Simulation summary

At the DFT-r2SCAN level, PdAu [R-3m, No. 166] (+1.5% (11-20) biaxial strain) shows a mean density of states in a window of roughly ±0.2 eV centred on EF of 0.618 states/eV per atom, a Fermi-surface average of vF of 5.287 10⁵ m/s, an E(ε) − E(0) of 5.283 meV atom⁻¹ and an average in-plane normal stress (+ tensile, − compressive) of 3.379 GPa.
At the MACE-MPA-0 (machine-learned potential) level, Ti3Ni2Ga3 [P-62m, No. 189] shows a bulk modulus K of 133 GPa.
At the DFT-HSE06 level, CoPb [C2/m] (on the lattice of CoSn) shows a calculated energy band gap of 0.00 eV.
At the SevenNet-l3i5 (machine-learned potential) level, NbNi8 [I4/mmm, No. 139] shows a bulk modulus K of 193 GPa.
At the LAK level, PbMoF6 [P312, No. 149] shows a largest on-site spin moment of 1.703 μ_B.
According to r²SCAN+D3(BJ), C2HgN2Se2 [C2/m, No. 12] has a volume per atom of 21.4 Å3/atom.
At the SevenNet-l3i5 (machine-learned potential) level, KBa2O6I [R-3] shows a volume per atom of 17.0 Å3/atom.
According to DFT-PBEsol, NiSi [Pmmn] has a calculated energy band gap of 0.00 eV. Measurements on NiSi (Pnma) find a band gap of 0 eV (a metal, no gap).